DFT results

| compound | space group | experiment | method | remark | result |
|---|---|---|---|---|---|
| α-dibismuth trimolybdenum dodecaoxide | - | - | HSE06+D3 | D3 may have made this false | formation enthalpy -1.70 eV atom⁻¹ |
| strontium gallate (SrGa2O4) | P21/c | - | r2SCAN0 | - | a-axis length 8.350 Å; b 8.948 Å; cell parameter along the c axis 10.638 Å; lattice angle β 94.04 degrees |
| CsCl-type ZrIr | - | a = 3.318 Å (diffraction) | revTPSS | - | a-axis length 3.274 Å |
| Eu3Sb4S9 | Pnma | - | r2SCAN+rVV10 | - | formation enthalpy -1.15 eV atom⁻¹ |
| Cd4P2I3 | Pbca | volume = 28.83 Å³/atom (diffraction) | optB86b-vdW | - | volume 28.9 Å3/atom |
| chalcopyrite cadmium germanium diarsenide | I-42d | bulk modulus = 70 GPa | vdW-DF3-opt2 | - | bulk modulus 56 GPa |
| rock-salt lithium iodide | - | refractive index = 1.96 (NaCl type, single crystal, at 470 nm) | HSE06+D3 | of the electrons alone, at long wavelengths | n 2.03; birefringence 0.000 |
| β-SrCN2 | R-3m | a = 3.973, c = 15.028 Å (293 K, diffraction) | BEEF-vdW | - | a-axis length 4.023 Å; cell parameter along the c axis 15.216 Å |